Calculations on In4Se3 (tetraindium triselenide) [#166] with HSE06 hybrid DFT yield an electronic density of states near the Fermi level (within about 0.2 eV) of 0.346 states/eV per atom.
Calculations on AgBaFSe [#129] (+2% strain applied along the [100] axis) with AK13 yield a calculated minimum direct energy gap of 2.540 eV.
With PBEsol0, we obtain for B2AsN [P-4m2] an atomic volume of 9.3 Å3/atom.
With DFT-LDA, we obtain for BrTeY [#59] (-1% (001) biaxial strain) a calculated minimum direct energy gap of 1.187 eV.
With HSE06 hybrid DFT, we obtain for FeO3Ti [#38] an atomic volume of 11.8 Å3/atom. Experimentally, FeO3Ti (R-3) has a volume of 10.53 Å³/atom (diffraction).
Calculations on PdPt2Sc [#123] with BEEF-vdW yield an atomic volume of 16.3 Å3/atom.
Calculations on AgMoRh [#44] with HSE06 hybrid DFT yield a transverse elastic wave velocity in the polycrystal of 2.895 km/s and a Debye temperature derived from elastic moduli of 390.3 K.
With r2SCAN+D3(BJ), we obtain for 1T-titanium diselenide (+1.2% strain applied along the [11-20] axis) a strain averaged over the two transverse directions of -0.303 %.
Calculations on ordered Sr0.5Ca0.5RuSi [#99] with PBEsol+DMFT yield a largest long-lived d-shell local moment in the paramagnetic state of 0.029 μ_B, a highest instantaneous on-site magnetic moment of the d electrons of 1.374 μ_B and a mass enhancement factor of 1.056.
Calculations on rutile VO2 [P42/mnm] with r2SCAN+SOC yield a net spin moment of 0.33 μB per atom.
Calculations on chalcopyrite BCuSe2 [#122] with HSE06 hybrid DFT yield an a-axis lattice constant of 5.324 Å, a lattice parameter c of 9.580 Å, a density of 5.682 g/cm3, an average nearest-neighbor distance ⟨dNN⟩ of 2.161 Å, a shortest Se–neighbor distance in the first coordination shell of 2.079 Å and a maximum first-shell Se–neighbour separation r_max of 2.079 Å.
Calculations on Zn2ScAl3O8 [R-3m] with MACE-MPA-0 (machine-learned potential) (remark: without LO-TO splitting) yield an ω_max(Γ) of 683 cm⁻¹.